At the DFT (PBEsol) level, Nb2PtAl3 [Cmmm] (-1% biaxial strain in the (001) plane) shows a lowest optical phonon at the zone centre (negative if imaginary) of 71.78 cm⁻¹.

According to DFT-LDA, Ca1 O3 Pd1 [Cmcm] has a mean electron effective mass of 0.96 m_e.

According to r2SCAN meta-GGA, Br3 Cl1 Cs2 Hg1 [Immm] (+1% equibiaxial strain in (100)) has a calculated band gap of 1.60 eV.

At the DFT (PBEsol) level, N2 S2 Ti3 Zr1 [P3m1] shows a density of states within about 0.2 eV of the Fermi level of 0.420 states/eV per atom, a shear modulus (Hill average) of 125.0 GPa, a Young's modulus (Hill average) of 309.3 GPa, an elastic constant C11 of 333.9 GPa, an elastic constant C12 of 102.2 GPa and an elastic constant C13 of 136.2 GPa.

At the DFT (PBEsol) level, Ca1 Ge1 Ru2 Si1 [I4mm] (in the unit cell of CaCo2SiGe) shows a phonon-limited resistivity at 300 K of 20.4 μΩ cm.

At the DFT (PBEsol) level, Sc2InAuO6 [P-1] shows a mean electronic relative permittivity of 5.832 and a long-wavelength refractive index (mean over directions) of 2.415.

At the PET-OMAD-S (machine-learned potential) level, yttrium trialuminide [R-3m] shows a volume of 18.9 Å³/atom.

At the PET-OMat-S (machine-learned potential) level, Na2YKI5Br [P1] (remark: without LO-TO splitting) shows a highest zone-center phonon frequency of 171 cm-1.

According to WC, Nb3 Ta2 W1 [R-3m] has a calculated band gap of 0.00 eV.

According to DFT (PBEsol), Ba1 Hf1 N2 [I-42d] has a calculated band gap of 2.16 eV. In the lab, Ba1 Hf1 N2 (P4/nmm) shows a band gap of 2.17 eV (polycrystal, optical absorption edge).

According to DFT-LDA, Ga4 Si1 [I4/m] has a formation energy of 0.19 eV/atom.

At the rVV10 level, tin monoxide [Pmn21] (-1% equibiaxial strain in (001)) shows a calculated band gap of 1.40 eV. As measured, unstrained SnO (P4/nmm) has a band gap of 0.7 eV (indirect, approximate).

At the DFT-LDA level, aluminum arsenate [I41/amd] shows a calculated band gap of 2.93 eV.

According to HSE06 hybrid DFT, Co1 Ge1 Mn2 [F-43m] (-3% equibiaxial strain in (001)) (remark: doubtful: the run may have ended in a false, metastable or unconverged electronic or spin state) has a density of states within about 0.2 eV of the Fermi level of 0.172 states/eV per atom, a spin polarisation near the Fermi level of 57.83 %, a largest spin moment on one atom of 3.980 μB, an energy relative to the unstrained cell of 3.225 meV/atom and a mean in-plane stress, positive in tension of -0.844 GPa.

At the PBEsol+DMFT level, Mo1 P4 Ta2 Zr1 [P3m1] shows a calculated band gap of 0.00 eV.

According to HSEsol, magnesium oxide [R3m] has a calculated smallest direct gap of 5.224 eV. Experimentally, MgO (rock salt, Fm-3m) has a band gap of 7.7 eV.